DFT results

Within PBE, MgSi₃ (P-6m2) (remark: doubtful) is found to have an avg. Fermi velocity vF of 11.64 10⁵ m/s. Within CHGNet 0.3.0 (machine-learned potential), ordered In₀.₅Ga₀.₅Sb (P3m1) (+2% biaxial strain in the (0001) plane, other dimensions held) is found to have a lowest zone-centre optic mode frequency (negative when imaginary) of 25.70 cm^-1. Within PET-OMat-S (machine-learned potential), Pb₆S₅Se (P-3m1) (-2.4% biaxial strain in the (0001) plane) is found to have an elastic strain energy of 6.529 meV/atom and a mean biaxial stress (tension positive) of -1.636 GPa. indium monotelluride (Fm-3m) (at 1 GPa) was studied in PBE, where its a-axis lattice constant equals 6.237 Å, its ρ equals 6.636 g/cm3, its mean NN distance equals 3.119 Å, its minimum first-shell distance around In equals 3.119 Å, its longest center-to-vertex distance in the In coordination polyhedron equals 3.119 Å and its volumetric strain equals -2.354 %. Experimentally, InTe (I4/mcm) at ambient pressure has a density of 6.29 g/cm³ (298 K). Experimentally, InTe (NaCl type, Fm-3m) has a = 6.154 Å (metastable, retained from high pressure, X-ray powder diffraction). Within LDA, pyrite-type palladium diselenide (+1.5% biaxial strain in the (110) plane, other dimensions held) is found to have a DOS near EF (about ±0.4 eV) of 0.584 states/eV per atom, an elastic strain energy of 4.957 meV/atom and a mean biaxial stress (tension positive) of 3.001 GPa. Within PBE, La₄P₂S₃ (P-6m2) is found to have an a-axis lattice constant of 8.625 Å, a c-axis length of 4.076 Å, a ρ of 4.514 g/cm3 and a mean NN distance of 2.873 Å. Within PET-OMat-S (machine-learned potential), MnCoPdNi (Pmmm) (-2% biaxial strain in the (100) plane) is found to have an elastic strain energy of 6.222 meV/atom and a mean biaxial stress (tension positive) of -4.127 GPa. alpha-Ti (P63/mmc) was studied in PET-MAD-S 1.6 (machine-learned potential), where its volume equals 17.4 A^3/atom. When Ti (P63/mmc) is measured, the volume is 17.66 Å³/atom (diffraction). Within PBEsol, ZnCdSc4O8 (F-43m) (on the lattice of ZnCdIn4O8) is found to have a theoretical band gap of 2.73 eV. Within LDA, Ba₂PCl (R-3m) (+3% uniaxial strain along [1-100]) is found to have a c-axis length of 21.46 Å, a ρ of 4.306 g/cm3, a mean NN distance of 3.159 Å, a minimum first-shell distance around P of 3.121 Å, a longest center-to-vertex distance in the P coordination polyhedron of 3.152 Å and an average Poisson strain of -1.030 %. Measurements on unstrained Ba2PCl (R-3m) find a = 4.631, c = 22.71 Å (diffraction). Measurements on unstrained Ba2PCl (anti-α-NaFeO2 type, R-3m) find a density of 4.01 g/cm³. Within GFN1-xTB (tight binding), Ag₅FI₄ (I4/mmm) is found to have a lowest zone-centre optic mode frequency (negative when imaginary) of -73.67 cm^-1. Within HSE06@PBE, MgZnO2 (Cm) (+2% biaxial strain in the (010) plane) is found to have a theoretical minimum direct band gap of 3.422 eV. Measurements on MgZnO2 (alloy, P63mc) find a band gap of 4.5 eV (film).